Simulation summary

Task: estimate the DFT (PBEsol) result for Cs2K2OI2 (space group I4/mmm, tetragonal).
Answer: second-order elastic constant C44 1.54 GPa and Hill-averaged Poisson ratio 0.318

Q: What does PET-OMAD-S (machine-learned potential) give for AuCuHgSiS4 (space group I-4, tetragonal)?
A: The formation energy from the elements is -0.32 eV atom⁻¹.

Task: estimate the PET-OMat-S (machine-learned potential) result for Ba3Lu2S6 (space group I4/mmm, tetragonal).
Answer: formation energy from the elements -2.06 eV atom⁻¹

Task: estimate the SCAN result for MgIr3 (space group Imm2, orthorhombic) (6 GPa).
Answer: theoretical band gap 0.00 eV

Q: What does DFT-LDA give for BeAgVO4 (space group I-4, tetragonal)?
A: The formation energy from the elements is -2.19 eV atom⁻¹.

Task: estimate the r2SCAN meta-GGA result for NbC (space group Cmcm, orthorhombic).
Answer: volume 12.4 Å³/atom
Experimentally, NbC (Fm-3m) has a volume of 11.16 Å³/atom (diffraction).

Q: What does r2SCAN meta-GGA give for BaAu2SnTe4 (space group I222)?
A: The lattice parameter along the a axis is 7.384 Å, the cell length b is 8.647 Å, the cell length c is 8.927 Å, the calculated density is 6.760 g/cm3 and the average distance from each atom to its closest neighbor is 2.763 Å.

Q: What does r²SCAN+D3(BJ) give for Zr3MoS4Se2Te2 (space group P1)?
A: The magnetic moment is 0.17 μB per atom.

Task: estimate the DFT (PBEsol) result for Ti2TaGe3 (space group Pmmm, orthorhombic).
Answer: volume 15.6 Å³/atom

Q: What does rVV10 give for MgTiPd2 (space group Fm-3m, cubic)?
A: The min. optical phonon freq. at Γ (imag. as negative) is 102.2 cm-1.

Q: What does MACE-MPA-0 (machine-learned potential) give for Ni2PtAl3 (space group Cmmm, orthorhombic)?
A: The formation energy from the elements is -0.74 eV atom⁻¹.

Q: What does HSE06 hybrid DFT give for In2Ga3N3Bi2 (space group R3m)?
A: The theoretical band gap is 0.00 eV.

Q: What does HSE06+D3(BJ) give for Sn7GeAs8Se8 (space group P2, monoclinic) (1 GPa)?
A: The theoretical lowest direct bandgap is 2.030 eV.

Task: estimate the DFT (PBEsol) result for LaInSi2 (space group P-3m1, trigonal) (remark: without LO-TO splitting).
Answer: highest optical phonon frequency at Γ 311 cm-1

Task: estimate the PET-OMAD-S (machine-learned potential) result for RuPt7 (space group Fm-3m, cubic).
Answer: formation energy from the elements 0.03 eV atom⁻¹

Q: What does DFT (PBEsol) give for MgCd5Se2Te4 (space group P3m1, trigonal)?
A: The min. optical phonon freq. at Γ (imag. as negative) is 17.92 cm-1, the average lattice thermal conductivity at room temperature is 3.333 W/m·K, the basal-plane (⊥ c) lattice thermal conductivity at room temperature is 3.585 W/m·K and the orientation-averaged phonon thermal conductivity at room temperature for isotopically pure material is 3.378 W/m·K.

Q: What does HSE12s give for CuGaTeS (space group Cc, monoclinic)?
A: The aggregate compressional wave velocity VP is 4.425 km s⁻¹, the vt (polycrystal) is 2.433 km s⁻¹ and the elastic-constant Debye temperature TD is 283.7 K.

Task: estimate the BEEF-vdW result for BaZnGa2Si (space group I-4m2, tetragonal).
Answer: formation energy from the elements -0.30 eV atom⁻¹

Task: estimate the DFT (PBEsol) result for AgCuIn2Te4 (space group I-42m, tetragonal).
Answer: second-order elastic constant C44 23.85 GPa, Hill-averaged Poisson ratio 0.341, aggregate compressional wave velocity VP 3.414 km s⁻¹, vt (polycrystal) 1.678 km s⁻¹ and elastic-constant Debye temperature TD 178.1 K

Q: What does HISS+SOC give for Na3H2At (space group I4/mmm, tetragonal) (+2% equibiaxial strain in (001))?
A: The theoretical band gap is 3.95 eV.

Q: What does r²SCAN+D3(BJ) give for ZnAg6Al (space group P-6m2, hexagonal)?
A: The theoretical band gap is 0.00 eV.

Task: estimate the DFT (PBEsol) result for MgZn4SSe4 (space group R3m, rhombohedral) (with the lattice vectors of CdZn4SSe4).
Answer: theoretical lowest direct bandgap 1.359 eV

Q: What does DFT (PBEsol) give for MgCO3 (space group P321, trigonal) (uniaxial [0001] strain of +2%, laterally clamped)?
A: The strain energy per atom is 1.508 meV atom⁻¹ and the σ_uniaxial (tensile > 0) is 3.083 GPa.

Q: What does r²SCAN+D3(BJ)-ATM give for Sr2Zn2Sb2O (space group P63/mmc)?
A: The direction-averaged hole mass mh (harmonic mean) is 0.160 m₀.

Task: estimate the DFT (PBEsol) result for AuBiOSe (space group Cmme).
Answer: theoretical band gap 0.00 eV

Q: What does HSE06 hybrid DFT give for ZrTaAg (space group P4/nmm, tetragonal)?
A: The min. optical phonon freq. at Γ (imag. as negative) is 82.56 cm-1.

Task: estimate the r²SCAN+rVV10 result for TaPd (space group P4/nmm, tetragonal) (+1.5% equibiaxial strain in (001)).
Answer: theoretical band gap 0.00 eV

Task: estimate the DFT (PBEsol) result for CoNi3Ga4Ge4 (space group I-42m, tetragonal) (-2.4% [110] uniaxial strain).
Answer: volume 14.1 Å³/atom

Q: What does WC give for GaAl3As3Sb (space group Cm, monoclinic)?
A: The direction-averaged hole mass mh (harmonic mean) is 0.172 m₀.

Q: What does HSE06 hybrid DFT give for Mo2CSi (space group Imm2, orthorhombic)?
A: The theoretical band gap is 0.00 eV.

Task: estimate the r2SCAN meta-GGA result for Zr2CoNi (space group P2_1/m, monoclinic) (-1% equibiaxial strain in (001)).
Answer: lattice parameter along the a axis 5.174 Å, cell length b 3.993 Å, cell length c 6.548 Å, calculated density 7.712 g/cm3, average distance from each atom to its closest neighbor 2.614 Å and smallest first-neighbour distance of cobalt 2.603 Å

Q: What does r2SCAN meta-GGA give for Ca2N2Se (space group C2/c, monoclinic)?
A: The density of states N(E) averaged over approximately EF ± 0.4 eV is 0.540 states/eV per atom and the maximum phonon frequency at Γ (simulation cell) is 1575 cm-1.